Mg₄PdHg₂ [R3̄m] by MACE-MPA-0 (machine-learned potential) -> bulk modulus 47 GPa
Ca4AsSe2Cl [I4/mmm] by DFT (LDA) -> ΔE_f -2.09 eV/atom
Co₃AlNi₄ [P2/m] by PBEsol+DMFT -> largest long-lived d-shell local moment in the paramagnetic state 0.869 μ_B, max. instantaneous d moment 1.602 μ_B, quasiparticle mass enhancement 1/Z 2.208
LaNi12B6 [R-3m] by DFT-r2SCAN -> atomic volume 10.1 Å^3/atom [observed: LaNi12B6 (Cmc21): volume = 10.37 Å³/atom (diffraction)]
Hf2Co [I4/mcm] by SG4 -> electronic DOS in a window of about ±0.2 eV centered on the Fermi energy 1.051 states/eV per atom
antiperovskite La₃InO by BEEF-vdW -> electronic DOS in a window of about ±0.2 eV centered on the Fermi energy 0.723 states/eV per atom
Ta₂WSiC₄ [P3m1], (0001) in-plane biaxial strain of +1.5% by DFT-HSE06 -> electronic DOS in a window of about ±0.2 eV centered on the Fermi energy 0.379 states/eV per atom
Sc₃PtGaAl₂SnGe [Ima2] by DFT-PBEsol -> electronic DOS in a window of about ±0.4 eV centered on the Fermi energy 0.477 states/eV per atom
MgV₂O₅ [Cmcm], [001] axis strained uniaxially by +1.2% by DFT-r2SCAN (remark: doubtful) -> directional harmonic mean hole mass ⟨1/m_h*⟩⁻¹ 5.327 m_e
MnCoPt6Ni6 [Cm] by MACE-MPA-0 (machine-learned potential) -> ΔE_f -0.03 eV/atom
SrNiCuSi [P6₃mc], +1.6% [112̄0] uniaxial strain, lateral dimensions fixed by DFT-r2SCAN -> average nearest-neighbor distance 2.521 Å, shortest Cu–X distance (X in the first shell) 2.392 Å, longest Cu bond length in the first coordination shell 2.469 Å
MgTa2S4 [Imm2], at 4 GPa by DFT-HSE06 -> cell parameter a 3.287 Å, unit-cell parameter b 13.16 Å, unit cell dimension c 5.639 Å, crystal density 7.002 g/cm3, average nearest-neighbor distance 2.453 Å, shortest Mg–X distance (X in the first shell) 2.518 Å
Lu₂O₃ (lutetium oxide) [Cmcm] by DFT-PBEsol -> strong-absorption edge at α = 10 × 10⁴ cm⁻¹ 3.761 eV, reflectance at 589 nm 16.01 %, 589 nm refractive index 2.334, extinction coefficient k at 589 nm 0.000, 193 nm refractive index 2.798, extinction coefficient k at 193 nm 0.887 [observed: Lu2O3 (Ia-3): refractive index = 1.9]
ordered WVS₂.₅Te₁.₅ [Pm], (100) in-plane biaxial strain of -1.5% by r2SCAN+D3(BJ) -> electronic DOS in a window of about ±0.4 eV centered on the Fermi energy 0.505 states/eV per atom, energy difference ΔE with respect to the unstrained lattice 3.294 meV/atom, ⟨σ_∥⟩ (tension positive) -1.642 GPa
Pb₂SnS₃ [Pmmn], (001) in-plane biaxial strain of +0.5% by sX-LDA -> calculated minimum direct energy gap 0.891 eV
TiNbSi₂As₂ [P4mm] by PET-OMAD-S (machine-learned potential) -> atomic volume 15.6 Å^3/atom
K₆AsBi [P6̄m2] by DFT-r2SCAN (remark: doubtful) -> directional harmonic mean hole mass ⟨1/m_h*⟩⁻¹ 1.277 m_e
VMnCo₆ [P6̄m2] by r2SCAN-L -> calculated bandgap energy 0.00 eV
Nb₅W₄Cr [P4/mmm] by SevenNet-l3i5 (machine-learned potential) -> bulk modulus 242 GPa
PuSb [Fm-3m] by DFT-PBEsol -> cell parameter a 6.135 Å, crystal density 10.53 g/cm3, average nearest-neighbor distance 3.067 Å, shortest Sb–X distance (X in the first shell) 3.067 Å, longest Sb bond length in the first coordination shell 3.067 Å [observed: a = 6.241 Å (fcc), density = 9.86 g/cm³ (fcc)]
YNaSn₂S₄ [P2/m] by DFT-HSE06 -> calculated minimum direct energy gap 1.351 eV
InSn2 [I4/mmm] by DFT-PBEsol -> cell parameter a 3.241 Å, unit cell dimension c 15.01 Å, crystal density 7.418 g/cm3, average nearest-neighbor distance 3.241 Å
Mg₄Ag₂Au₄InPb [P2/m] by DFT-r2SCAN -> average nearest-neighbor distance at the 14-coordinate Pb site 3.147 Å
C14 TaCo2 [P63/mmc], +0.5% biaxial strain in the (0001) plane by DFT-r2SCAN -> relative change in the (0001) interplanar spacing -0.365 %
Cs₂RhCl₅ [P4/mmm] by DFT-HSE06 -> max. atomic spin moment m_s 0.001 μ_B
Mg₃Cd₃Se₅Te [P3m1] by PBEsol0 -> calculated bandgap energy 1.92 eV
ordered Mg₀.₂₅Hg₀.₇₅S₀.₆₂₅Se₀.₃₇₅ [P3m1], (112̄0) in-plane biaxial strain of -2.4% by DFT-r2SCAN -> atomic volume 26.0 Å^3/atom
tetragonal dimolybdenum boride by DFT-r2SCAN -> cell parameter a 5.544 Å, unit cell dimension c 4.757 Å, crystal density 9.209 g/cm3, average nearest-neighbor distance 2.377 Å, shortest B–X distance (X in the first shell) 2.377 Å, longest B bond length in the first coordination shell 2.379 Å [observed: a = 5.543 Å (tetragonal), density = 9.26 g/cm³ (tetragonal)]
ScWN₃ [R3c] by DFT-HSE06 -> calculated bandgap energy 2.48 eV
Ba2CdIn7 [P-4m2] by DFT-PBEsol -> atomic volume 28.8 Å^3/atom
Ca3SnF2 [Cmcm], at 1 GPa by N12-SX -> calculated bandgap energy 1.37 eV
SrAg2GeS2Se2 [C2] by DFT-r2SCAN -> calculated bandgap energy 0.59 eV